LDA predicts that the (11-20) surface of LN-type SnZnO<sub>3</sub> (5.4 Å thin film) has a conduction band minimum below the vacuum level of 5.77 eV. SevenNet-0 (machine-learned potential) predicts that Mg<sub>2</sub>Ba<sub>4</sub>P<sub>3</sub>Cl<sub>3</sub> (C2/m) has a formation energy from the elements of -1.46 eV atom⁻¹. Experimentally, InAgTe2 (I-42d) has a highest zone-centre phonon of 168 cm⁻¹ (far-infrared reflectivity). PET-OMat-S (machine-learned potential) gives InAgTe<sub>2</sub> (R3m) (remark: without LO-TO splitting) a highest phonon wavenumber at q = 0 (without LO–TO splitting) of 169 cm-1. LDA predicts that the (001) surface of Fe (Im-3m) (13.8 Å thin film) (remark: doubtful) has a spin polarization ratio near the Fermi energy of 3.27 %. PW91 gives an isolated sheet of MoSeS (P-3m1) (4-layer) a conduction band minimum below the vacuum level of 4.61 eV. GGA-PBEsol predicts that the (010) surface of BaSrBi (Imm2) (8.0 Å film) (remark: doubtful: it includes the strain energy of another functional's geometry) has a specific surface energy of 0.50 J m-2. HSE predicts that the (11-20) surface of CdHgSe2 (P3m1) (8.7 Å film) has an ionization energy of 6.17 eV. GGA-PBE gives an isolated sheet of TiZrN<sub>2</sub>Cl<sub>2</sub> (Pmm2) (2-layer) (remark: doubtful) an ionization energy of 5.96 eV.